SrIrSi (P4/nmm) by PBEsol -> K$_{0}$ 44 GPa
MnFe$_{3}$ (P6$_{3}$/mmc, no. 194), (0001) face, 9.7 Å film by SevenNet-0 (machine-learned potential) -> specific surface energy 1.5 J/m²
Sr$_{6}$N$_{2}$OF$_{3}$ (C2/m, no. 12), (010) face, 5.6 Å film by HSE06 -> work function Φ 2.3 eV
KHoS$_{2}$ (R$\bar{3}$m, no. 166) by PBEsol (remark: not the ground state) -> lattice parameter a 3.989 Å, c 21.65 Å, crystal density 4.478 g/cm3, average nearest-neighbor distance 2.831 Å, closest atom–atom distance 2.722 Å [experiment: a = 4.01, c = 21.878 Å (303 K, diffraction)]
Y2Rh3PdGa4 (C222) by SG4 -> density of states N(E) averaged over approximately E$_{F}$ ± 0.4 eV 0.567 states/eV per atom
C40 TaGe$_{2}$ (P6$_{4}$22, no. 181) by r2SCAN -> volume 16 Å^3/atom [experiment: volume = 15.79 Å³/atom (diffraction)]
ZrTiN (C2/m, no. 12), (001) face, 9.9 Å film by HSE06 -> calculated band gap 0.0 eV
Y$_{2}$Zn$_{2}$Al (P4/mbm, no. 127) by rMS-RPBEl (remark: doubtful: it includes the strain energy of another functional's geometry) -> formation enthalpy -0.4 eV/atom
CoCu$_{2}$Al$_{2}$ (I4mm, no. 107), manganese replacing cobalt, 1 in 5 by HSE06 -> density of states N(E) averaged over approximately E$_{F}$ ± 0.4 eV 0.234 states/eV per atom, spin polarisation near the Fermi level -24.47 %, total spin moment per cell 9.047 Bohr magnetons, maximum site-projected spin moment 3.916 Bohr magnetons
TiCuAl (I4mm, no. 107), silver replacing copper, 1 in 9 by HSE06 -> density of states N(E) averaged over approximately E$_{F}$ ± 0.4 eV 0.457 states/eV per atom
InAl$_{5}$P$_{3}$As$_{3}$ (P3m1, no. 156) by optB86b-vdW -> density of states N(E) averaged over approximately E$_{F}$ ± 0.4 eV 0.255 states/eV per atom
Au$_{4}$ZnHgGe$_{2}$S$_{8}$ (Pm, no. 6) by PBEsol -> volume 22 Å^3/atom
MgTiPd14 (P4/mmm) by SCAN+rVV10 -> density of states N(E) averaged over approximately E$_{F}$ ± 0.4 eV 1.008 states/eV per atom
rock-salt NpSb by PBEsol -> magnetization M 2.0 μB/atom
Fe$_{2}$Te (P$\bar{3}$m1, no. 164), indium replacing iron (10-fold site), 1 in 16 by BEEF-vdW -> energy of substitution 1.2 eV
MgV$_{2}$Cl$_{6}$ (C2/m, no. 12) by MACE-MPA-0+D3(BJ) (machine-learned potential) (remark: not the ground state) -> lowest q = 0 optical phonon frequency ν$_{opt}$ (minus sign if imaginary) 82.79 cm⁻¹
Ga$_{3}$As$_{2}$Sb (P31m, no. 157), (10$\bar{1}$0) face, 6.2 Å film by TASK -> ionization energy 5.4 eV
Sr$_{4}$ZnCdGe$_{4}$O$_{2}$S$_{12}$ (P$\bar{4}$, no. 81) by r2SCAN -> modulus of rigidity (Hill average) 21.97 GPa, modulus of elasticity (Hill average) 57.02 GPa, enthalpy of mixing ΔH$_{mix}$ from the P$\bar{4}$21m end members Sr$_{2}$ZnGe$_{2}$OS$_{6}$ and Sr$_{2}$CdGe$_{2}$OS$_{6}$ 1.083 meV atom⁻¹, Poisson's ratio from the Hill-averaged bulk and shear moduli 0.298, polycrystalline longitudinal elastic wave velocity v$_{l}$ 4.597 km/s, polycrystalline shear wave velocity 2.466 km/s
BaRhCu$_{2}$ (R$\bar{3}$m, no. 166), (11$\bar{2}$0) face, 4.3 Å film by HSE06 (remark: doubtful) -> work function Φ 3.3 eV
CdHg4Se3Te2 (Imm2), (100) surface, 8.9 Å film by LDA (remark: doubtful: it includes the strain energy of another functional's geometry) -> specific surface energy 0.3 J/m²
In2Ga2AsSb3 (P3m1), Se substituting for As, 1 in 4 by HSE06 (remark: doubtful) -> total spin moment per cell 0.500 Bohr magnetons, maximum site-projected spin moment 0.038 Bohr magnetons
ScZr4In (Cmmm), (010) surface, 14.1 Å film by HISS -> calculated band gap 0.0 eV
Cd$_{3}$Zn$_{5}$S$_{5}$Se$_{3}$ (Cm, no. 8), neutral vacant zinc site (site 4 of 5), 32-atom cell, from the pure elements by SevenNet-l3i5+D3(BJ) (machine-learned potential) -> defect formation enthalpy ΔH$_{f}$ 3.5 eV
AuCu$_{7}$ (Fm$\bar{3}$m, no. 225) by SOGGA -> density of states N(E) averaged over approximately E$_{F}$ ± 0.4 eV 0.318 states/eV per atom